Simulation summary

| crystal | symmetry | system | measured | functional | calculated smallest valence-to-conduction band separation at the same k-point [eV] |
|---|---|---|---|---|---|
| delta-yttrium sulfide | - | - | band gap 2.58 eV (monoclinic) | r2SCAN0 | 3.33 |
| wittichenite (BiCu₃S₃) | - | using the r²SCAN-relaxed structure | BiCu3S3 (P212121): smallest direct gap 1.18 eV (film, 80 K, optical absorption onset) | HSE06 with spin-orbit coupling | 1.41 |
| monoclinic zinc tungstate | - | using the r²SCAN-relaxed structure | - | TASK | 3.75 |
| half-Heusler zirconium nickel tin | - | - | smallest direct gap 1.0 eV (half-Heusler, single crystal, optical reflectivity with Kramers-Kronig analysis) | HSE06, corrected for spin-orbit coupling | 1.08 |
| CuLa₃O₂S₃ | #62 | using the r²SCAN-relaxed structure | - | mTASK | 1.88 |
| monoclinic strontium aluminate | - | - | optical gap 6.5 eV (onset of fundamental absorption in VUV spectra) | DFT-HSE06 | 6.02 |
| alpha-cadmium phosphide | - | using the r²SCAN-relaxed structure | band gap 0.55 eV (tetragonal, low (cryogenic) temperature) | DD-RSH-CAM with spin-orbit coupling | 0.58 |
| B1 magnesium sulfide | - | - | - | DFT-HSE06 | 4.86 |